In the lab, unstrained GaAs (F-43m) shows a volume of 22.59 Å³/atom (diffraction). When wurtzite GaAs (space group P63mc) (-1% biaxial strain in the (10-10) plane) is calculated with PBEsol+D3, the average volume per atom is 22.5 Å3/atom.
Experiment gives unstrained TiSi2 (Fddd) a volume of 14.14 Å³/atom (diffraction). When C54-TiSi₂ (+1% biaxial strain in the (001) plane) is calculated with PET-OMat-S (machine-learned potential), the average volume per atom is 14.4 Å3/atom.